Calculated properties

rVV10 run on hexagonal Si2CGe (space group P-6m2), at 2 GPa finished: atomic volume = 20.1 Å3/atom
PBE run on cubic CoPd (space group Pm-3m) finished: magnetization M = 1.12 μ_B/atom [observed: CoPd (phase not stated): saturation moment per atom = 1.16 μB]
PBEsol run on trigonal Zr2N2S (space group P-3m1), +1.2% biaxial strain in the (11-20) plane finished: strain component in the direction normal to (11-20) = -1.006 %
PBEsol+D3(BJ) run on cubic Na2InGa (space group F-43m) finished: ΔH_f = -0.15 eV atom⁻¹
PET-OMAD-S (machine-learned potential) run on Cd3S2Te (space group I-4m2) finished: K_0 = 52 GPa
PBEsol run on tetragonal LaMnZn2 (space group P4/mmm), -2.25% biaxial strain in the (001) plane, other dimensions held finished: magnetization M = 0.80 μ_B/atom
SCAN run on rhombohedral Hf8C5 (space group R-3m) finished: calculated energy band gap = 0.00 eV
MACE-MPA-0 (machine-learned potential) run on HfTiO4 (space group I-4m2), -2.4% biaxial strain in the (001) plane, other dimensions held (remark: without LO-TO splitting) finished: highest phonon wavenumber at q = 0 (without LO–TO splitting) = 689 cm^-1
RPBE run on TaW (space group Cmmm), +1.5% uniaxial strain along [100] finished: N(E) within ~0.2 eV of E_F = 0.782 states/eV per atom, average Fermi velocity = 6.056 10⁵ m/s, ΔE vs. the undeformed cell = 2.370 meV/atom, uniaxial tensile stress (negative in compression) = 3.110 GPa
PBE run on diamond (carbon), +2% biaxial strain in the (110) plane finished: minimum optical phonon frequency ω_min at the Γ point (imaginary modes negative) = 1220 cm^-1
r2SCAN run on triclinic Ga6P3As2Sb (space group P1) finished: ΔH_f = -0.41 eV atom⁻¹
PBE run on B2 CoGa (space group Pm-3m), +3% biaxial strain in the (110) plane, other dimensions held finished: average nearest-neighbor distance ⟨d_NN⟩ = 2.521 Å, minimum first-shell distance around Ga = 2.521 Å, maximum first-shell Ga–neighbour separation r_max = 2.570 Å
r2SCAN run on antifluorite Mg2Ge (space group Fm-3m) finished: calculated energy band gap = 0.43 eV [observed: band gap = 0.74 eV (extrapolated to 0 K)]
PBEsol run on zinc aluminate spinel (space group Fd-3m) finished: minimum optical phonon frequency ω_min at the Γ point (imaginary modes negative) = 188.9 cm^-1
HSE06@PBE run on germanium monosulfide (GeS), 2D slab, +1.2% biaxial strain in its plane finished: ionisation energy = 5.01 eV
PBE run on cubic Ni2GaSn3 (space group Fd-3m) finished: atomic volume = 18.8 Å3/atom
PET-OMAD-S (machine-learned potential) run on tetragonal Al4P2AsSb (space group P-42m) finished: C44 = 45.95 GPa, VRH Poisson's ratio = 0.280, Vickers hardness (empirical model) = 5.398 GPa, longitudinal wave speed c_L in a polycrystal = 5.952 km/s, transverse wave speed c_T in a polycrystalline solid = 3.289 km/s, Debye characteristic temperature from elastic data = 383.5 K
PBEsol run on monoclinic Ru3AuAlB7 (space group Pm), -2% biaxial strain in the (001) plane (remark: doubtful) finished: ΔE vs. the undeformed cell = 7.021 meV/atom
PET-OMat-S (machine-learned potential) run on orthorhombic Ga2TeS (space group Ima2), +0.75% biaxial strain in the (001) plane finished: ΔE vs. the undeformed cell = 0.290 meV/atom, average in-plane stress (tensile positive) = 0.185 GPa
HSE06@PBE run on Ge5Si7 (space group Cm) finished: calculated E_g^dir = 1.528 eV
PBE run on rhombohedral BaLa2TiO6 (space group R32), at 4 GPa (remark: doubtful) finished: minimum first-shell distance around Ba = 2.469 Å, maximum first-shell Ba–neighbour separation r_max = 2.469 Å
r2SCAN run on Sr2Cr4O9F2 (space group C2/m) finished: magnetization M = 0.47 μ_B/atom
PBE run on monoclinic SnGe2Se3 (space group C2/m), +1.5% biaxial strain in the (010) plane finished: ΔE vs. the undeformed cell = 3.178 meV/atom, average in-plane stress (tensile positive) = 1.296 GPa
PBE+D3(BJ) run on orthorhombic AlB7As8 (space group Imm2) (remark: doubtful) finished: N(E) within ~0.4 eV of E_F = 0.061 states/eV per atom